Simulation summary

crystal	space group	system	theory	remark	result	experiment
YNbO4	P21	(100) surface, 10.2 Å film	PBE	-	electron affinity 4.14 eV	-
GeBiSbTe4	Cm	-	rev-vdW-DF2	-	lattice constant a 27.87 Å; lattice constant b 4.322 Å; lattice constant c 7.488 Å; density 6.755 g/cm³; mean distance to the nearest neighbour 2.989 Å; β of the conventional cell 95.12 °	-
Ge2SSe	-	sheet	revPBE	doubtful	ionization energy 4.16 eV	-
ScInO3	R-3	-	MACE-MPA-0+D3(BJ) (machine-learned potential)	-	volume 12.4 Å³/atom	-
Be2Al3GaO8	Pm	-	PBE	-	mean distance from Ga to its 4 nearest neighbours 1.845 Å; mean distance from Al to its 4 nearest neighbours 1.784 Å	-
CoNi2Cu	P4mm	(110) surface, 5.3 Å film	PBE	-	calculated band gap 0.00 eV	-
Sc3InAlN5(110)	I4mm	8.9-Å-thick slab	PBEsol	-	mean distance to the nearest neighbour 2.112 Å; distance between the film's outermost nuclei 6.946 Å; shortest distance between two atoms 1.975 Å	-
In3AlP4	Cm	-	HSE06@PBE	-	calculated band gap 1.71 eV	In3AlP4 (alloy, P63mc): band gap = 2.05 eV (nanostructure, 300 K, cathodoluminescence)
WSSe	R3m	sheet, thickness 1 layer	PET-MAD-S 1.6+D3(BJ) (machine-learned potential)	-	energy of formation -0.73 eV/atom	-
InGaSeTe	Cm	sheet, 2L	PBE+D3(BJ)	-	mean distance to the nearest neighbour 2.595 Å; height between the outermost atoms 14.20 Å; mean spacing of the layers 8.563 Å	-
bcc niobium	-	V_Nb (q = 0), supercell size: 32 atoms, reference: pure elements	GFN1-xTB (tight binding)	-	defect formation energy 0.59 eV	Nb (bcc, Im-3m): vacancy formation energy = 2.6 eV (positron annihilation)
indium monoselenide	R3m	sheet, thickness 1 layer	PBE+D3(BJ)	-	cleavage energy 0.31 J/m2	-
ZrTiAl2Sb2	F222	V_Ti (q = 0), supercell size: 36 atoms, reference: pure elements	PBE	-	defect formation energy 2.31 eV	-
NbMoTe4	P-6m2	V_Nb (q = 0), supercell size: 24 atoms, reference: pure elements	optB88-vdW	doubtful: it includes the strain energy of another functional's geometry	defect formation energy 2.46 eV	-
TiSnSe4	-	Sb substituting for Sn in a sheet, 16.7% Sb	PBEsol	-	density of states within about 0.4 eV of the Fermi level 0.282 states/eV per atom	-
MnCrAl2O4Cl4	Fmm2	-	rVV10	doubtful: the gap is so narrow that the bands may be inverted	mean electron mass 0.92 m_e	-